Calculated properties

crystal & symmetry & system & method & remark & result & observed \\
\hline
La2RuScO6 & P4/mmm & - & DFT (PBEsol) & - & density of states within about 0.2 eV of the Fermi level 0.371 states/eV per atom; spin polarisation near the Fermi level -11.54 % & - \\
KSn$_{4}$P$_{3}$O$_{12}$ & R3c & (0001) plane strained biaxially by +2.4%, remaining dimensions unchanged & DFT (PBE) & doubtful: the cells may differ in a second way, such as a distortion that only some of them made, so their differences needn't come from the stated change & mean distance to the nearest neighbour 1.747 Å; shortest distance from O to its first shell of neighbours 1.557 Å; longest distance from O to its first shell of neighbours 1.557 Å & - \\
Ti$_{3}$Ni$_{3}$Ge$_{2}$Si & P$\bar{6}$ & - & DFT (PBE) & - & density of states within about 0.2 eV of the Fermi level 0.640 states/eV per atom & - \\
AlBNAs & P-6m2 & - & vdW-DF-C09 & - & volume 15 Å³ per atom & - \\
RuCo3Si4 & R3 & -1% biaxial strain in the (0001) plane & DFT (PBE) & - & net magnetic moment 0.1 μB per atom & - \\
NbSn$_{3}$S$_{7}$Se & P3m1 & in the NbMo$_{3}$S$_{7}$Se lattice & PBE+D3(BJ) & - & density of states within about 0.4 eV of the Fermi level 0.461 states/eV per atom & - \\
rock-salt LiCl & Fm$\bar{3}$m & -2% (001) biaxial strain & PET-MAD-S 1.6 (machine-learned potential) & without LO-TO splitting & highest zone-center phonon frequency 234 cm⁻¹ & LiCl (Fm-3m): highest zone-centre phonon 201 cm⁻¹ (film, far-infrared transmission) \\
RuAsP & Pmn2$_{1}$ & -2.25% [001] uniaxial strain & DFT (PBE) & - & lowest optical phonon at the zone centre (negative if imaginary) 129.5 cm⁻¹ & - \\
KLiTa$_{2}$O$_{6}$ & R3 & -2.4% (0001) biaxial strain & DFT (PBE) & - & strain normal to the (0001) plane 0.647 % & - \\
ZrS & P6$_{3}$/mmc & - & DFT (LDA) & - & density of states within about 0.2 eV of the Fermi level 0.394 states/eV per atom; mean Fermi velocity 3.882 10⁵ m/s & - \\
hexagonal La$_{2}$O$_{2}$S & P$\bar{3}$m1 & -0.75% (0001) biaxial strain & RPBE & - & energy relative to the unstrained cell 1.343 meV/atom; mean in-plane stress, positive in tension -1.383 GPa & - \\
HfSiO$_{4}$ & F$\bar{4}$3m & - & DFT (PBE) & doubtful & hole mass (harmonic mean over directions) 1.986 m_e & - \\